quaternary Heusler CoFeCrGe
functional: PBEsol+SOC
net magnetic moment μ: 0.75 μB per atom
measured: saturation moment per atom 0.75 μB (polycrystal, 5 K, M(H) in a PPMS)

Fe3Si2 (space group R-3m, rhombohedral)
functional: AM05+SOC
net magnetic moment μ: 0.92 μB per atom

Co7CaO12 (space group Im-3, cubic)
functional: HSE06
remark: not the ground state
net magnetic moment μ: 0.35 μB per atom

NiCo7Ir2 (space group P3m1, trigonal), at 10 GPa
functional: r²SCAN-L
net magnetic moment μ: 1.29 μB per atom